Formula  Space group  Case  Method  Remark  Result  experimental value
MgCdSSe  P3m1  +2% biaxial strain in the (0001) plane  evGW0@r²SCAN  -  theoretical smallest direct gap 2.642 eV  -
In2Si2S3O3  P1  -  HLE16  -  theoretical smallest direct gap 2.420 eV  -
CuInSiS4  I-4  -1% biaxial strain in the (001) plane  HSE06  -  theoretical smallest direct gap 2.853 eV  -
AgCuMgSnTe4  I-4  -1% [001] uniaxial strain  evGW0@r²SCAN  -  theoretical smallest direct gap 0.661 eV  -
NaCl2  C2/m  -  PBEsol  -  theoretical smallest direct gap 2.574 eV  -
Ga2Al2As3Bi  Cmm2  -  HSE06  -  theoretical smallest direct gap 0.738 eV  -
YPbO2Cl  I4mm  -  DD-r²SCANH  -  theoretical smallest direct gap 5.260 eV  -
Ga2BP3  P3m1  +1.2% [0001] uniaxial strain  LDA  -  theoretical smallest direct gap 0.941 eV  -
RbScTe2  R-3m  -  HLE17  -  theoretical smallest direct gap 1.480 eV  -
Li2CdSnBr6  R3  ε_biax = -0.75% in the (10-10) plane  r2SCAN  -  theoretical smallest direct gap 2.986 eV  -
CuZnGaSe3  Cm  -  HISS  -  theoretical smallest direct gap 1.712 eV  -
InGaYP3  P63mc  -  HSE06  -  theoretical smallest direct gap 1.367 eV; hole mass (harmonic mean over directions) 0.374 m_e  -
ordered CdS0.25Se0.75  Pmn21  under 1.5 GPa pressure  HSE06  -  theoretical smallest direct gap 1.750 eV  -
SrSnWO6  P312  -  DD-RSH-CAM  -  theoretical smallest direct gap 5.695 eV  -
SrZnF4  I41/a  -  HISS  -  theoretical smallest direct gap 8.688 eV  -
Ba2BiNbO6  C2/m  +0.8% [001] uniaxial strain  revM06  -  theoretical smallest direct gap 4.957 eV  Ba2BiNbO6 (double perovskite, R-3): smallest direct gap = 3.24 eV (film, UV-vis transmission and reflection)
4H-ZnS  -  +1.6% [0001] uniaxial strain  r2SCAN  -  theoretical smallest direct gap 2.660 eV  unstrained ZnS (4H, P63mc): band gap = 3.85 eV
ordered Sn0.75Ge0.25Se  Pm  -  LDA  -  theoretical smallest direct gap 0.955 eV  -
ordered Sc0.75Al0.25N  C2/m  under biaxial strain of +1.5% in the (001) plane, other dimensions fixed  r2SCAN  -  theoretical smallest direct gap 1.670 eV  -
PbHgSe2  R3m  -  B1WC  -  theoretical smallest direct gap 1.436 eV  -
ScBiSbInO6  R3  under 2 GPa pressure  DD-PBE0  -  theoretical smallest direct gap 4.568 eV  -
alpha-Si3N4  P31c  -  HSEsol  -  theoretical smallest direct gap 6.098 eV  optical gap = 5.6 eV (powder, diffuse reflectance edge)
SrCaNBr  P-3m1  lattice fixed to that of SrCaNI  PBEsol  -  theoretical smallest direct gap 1.924 eV  -
SnSi2Ge3  P3m1  -  HISS+SOC  doubtful: the gap is so narrow that the bands may be crossed or inverted  theoretical smallest direct gap 0.083 eV  -
chalcopyrite MgSiAs2  I-42d  under biaxial strain of -3% in the (110) plane, other dimensions fixed  sX-LDA  -  theoretical smallest direct gap 1.334 eV  unstrained MgSiAs2 (I-42d): band gap = 1.83 eV
zincblende Si0.5Ge0.5  -  +2.25% strain along [110], no Poisson relaxation  PBE0  -  theoretical smallest direct gap 2.984 eV  -
ordered Si0.5Sn0.5  P63mc  ε_biax = -1% in the (0001) plane  r2SCAN  -  theoretical smallest direct gap 0.787 eV  -
Rb4Li2BiSb  Amm2  -3% [001] uniaxial strain  LDA  -  theoretical smallest direct gap 0.586 eV  -
YSc4AlN6  Pmmm  -  HISS  -  theoretical smallest direct gap 1.771 eV  -
Mg2HfO4  Fd-3m  under 16 GPa pressure  HLE17  -  theoretical smallest direct gap 6.367 eV  -
CoAs2  P21/c  -0.5% uniaxial strain along [010]  r2SCAN  -  theoretical smallest direct gap 0.300 eV  unstrained CoAs2 (P21/c): band gap = 0.35 eV (thermal gap, approximate)
ordered Sn0.1Ge0.3Si0.6  I-4m2  -3% [110] uniaxial strain  HSE06  -  theoretical smallest direct gap 0.776 eV; energy relative to the unstrained cell 6.991 meV/atom; uniaxial stress, positive in tension -3.285 GPa  -